When unstrained SrSnO3 (Pnma) is measured, the volume is 13.13 Å³/atom (diffraction). With rigid-ion Morse (force field), we obtain for SrSnO3 (Imma) (+1.6% uniaxial strain along [100]) a volume of 13.5 Å3/atom.

Calculations on BaCoCO₂ (P4/mmm, No. 123) with CHGNet 0.3.0 (machine-learned potential) yield a K_0 of 124 GPa.

With MACE-MPA-0 (machine-learned potential), we obtain for Cu2InGaO4 (P2/m) (remark: without LO-TO splitting) a top zone-centre optical mode of 626 cm^-1.

Calculations on HfZrCl₈ (P2, No. 3) (under biaxial strain of +2% in the (100) plane) with MACE-MPA-0+D3(BJ) (machine-learned potential) yield a volume of 29.0 Å3/atom.

Calculations on Zr₆CoAl₂ (P-62m, No. 189) with PET-OMat-S (machine-learned potential) yield a volume of 20.2 Å3/atom.

Calculations on BaSrZr₂O₆ (Pmm2, No. 25) with SevenNet-l3i5 (machine-learned potential) (remark: without LO-TO splitting) yield a top zone-centre optical mode of 720 cm^-1.

With Stillinger-Weber (force field), we obtain for CdHgTe₂ (P3m1, No. 156) (uniaxial [11-20] strain of +0.5%) an E_strain of 0.126 meV atom⁻¹ and a uniaxial tensile stress (negative in compression) of 0.242 GPa.

With DFT (PBE), we obtain for a two-dimensional crystal of MoSe₂ a workfunction of 5.10 eV.

Calculations on HfTiWSi₆ (P2, No. 3) with DFT (PBEsol) yield a volume of 14.2 Å3/atom.

With DFT (PBE), we obtain for Nb2CN (P-3m1) (+2% biaxial strain in the (0001) plane) (remark: without LO-TO splitting) a top zone-centre optical mode of 688 cm^-1.

With PET-OMat-S (machine-learned potential), we obtain for TiCrSe₂ (P-3m1, No. 164) a formation energy of -0.68 eV atom⁻¹.

Calculations on HfWZr₂Si₄ (Pm, No. 6) with PET-OMat-S (machine-learned potential) yield a volume of 16.6 Å3/atom.

Calculations on Na₂TaNbO₆ (P4/m, No. 83) with DFT (PBE) yield a lowest optical-branch frequency at the BZ center (negative for an imaginary mode) of -150.8 cm^-1.

With DFT (PBEsol), we obtain for a sheet of MgNiClBr3 a mean nearest-neighbor separation of 2.478 Å, a vertical height h between the lowest and highest atoms of 2.901 Å, a cell length a of 3.656 Å, a b-axis length of 6.330 Å and an average distance from the Ni site to its 6 nearest neighbors of 2.500 Å.

Calculations on ZnSiS₃ (R3c, No. 161) with HSE06@PBE yield a theoretical bandgap of 1.15 eV.

With PET-OMat-S (machine-learned potential), we obtain for TaNbC (P3m1, No. 156) (P3m1 ordering, 33% unlike pairs) a volume of 14.1 Å3/atom.

With DFT (PBE), we obtain for L12 Fe₃Pd (Pm-3m, No. 221) (opposite spins on successive (111) layers) (remark: doubtful: it includes the strain energy of another functional's geometry) an energy relative to the ferromagnetically initialized state of 243.6 meV per Fe atom.

Calculations on NbMo₃N₄ (C2/m, No. 12) with DFT (PBE) yield a min. Mo–1NN distance of 2.168 Å and a longest Mo bond length in the first coordination shell of 2.227 Å.

With AM05, we obtain for TaN (P6₃/mmc, No. 194) (fixed MoN cell) a N(E) within ~0.2 eV of E_F of 0.260 states/eV per atom and a ⟨v_F⟩ of 5.026 10⁵ m/s.

Calculations on Pd₃Zn₃Al₂ (Pmm2, No. 25) (under an applied pressure of 12 GPa) with DFT (PBE) yield a cell length a of 4.168 Å, a b-axis length of 5.498 Å, a c-axis length of 4.760 Å, a theoretical density of 8.668 g/cm^3, a mean nearest-neighbor separation of 2.614 Å and a min. Pd–1NN distance of 2.613 Å.

With r²SCAN+rVV10, we obtain for L12 Ni₃Pd a theoretical bandgap of 0.00 eV.

With rev-vdW-DF2, we obtain for PtOTe (P3m1, No. 156) a cell length a of 3.663 Å, a c-axis length of 4.265 Å, a theoretical density of 11.35 g/cm^3 and a mean nearest-neighbor separation of 2.427 Å.

With r²SCAN+rVV10, we obtain for VFeP₂S₆ (C2, No. 5) (biaxially strained by +2% in the (001) plane, cell otherwise fixed) a net magnetization of 0.10 μB per atom.

In experiments on Na3Sb (P63/mmc), the band gap is 1.1 eV (hexagonal, Na3As type, n-type). With PBEsol+D4, we obtain for hexagonal Na₃Sb (P6₃/mmc, No. 194) a theoretical bandgap of 0.46 eV.

Calculations on BiNbSi₂ (P6₃mc, No. 186) with r²SCAN+D3(BJ) yield a volume of 26.3 Å3/atom.

Calculations on a two-dimensional crystal of MnI₂ with DFT (PBE) yield an ionization potential (IP) of 5.50 eV.

Calculations on Nb₂W₂Mo (C2/m, No. 12) with PET-OMAD-S (machine-learned potential) yield a volume of 16.3 Å3/atom.

With DFT (PBEsol), we obtain for Cu₂ZnO₄ (I4₁/amd, No. 141) (under biaxial strain of -1% in the (100) plane) an E_strain of 1.546 meV atom⁻¹ and an average in-plane stress (σ_xx + σ_yy)/2 (tensile > 0) of -1.921 GPa.

Calculations on Li6AsO5Cl (F-43m) with DFT (PBEsol) (remark: doubtful) yield a harmonic average of the effective mass of holes over crystal directions of 2.415 m_e.

Experiment gives unstrained AlAs (F-43m) a volume of 22.67 Å³/atom (diffraction). With PET-MAD-S 1.6 (machine-learned potential), we obtain for zinc-blende AlAs (F-43m, No. 216) (under biaxial strain of +1% in the (111) plane) a volume of 23.3 Å3/atom.

With HSE06@PBE, we obtain for GeSi₁₁ (C2, No. 5) (shear strain of +0.75% between the [100] and [010] directions) a theoretical minimum direct band gap of 1.192 eV.

Calculations on HfWO₅ (Pmn2₁, No. 31) (under biaxial strain of +2% in the (010) plane) with RPBE yield a harmonic average of the effective mass of holes over crystal directions of 3.143 m_e.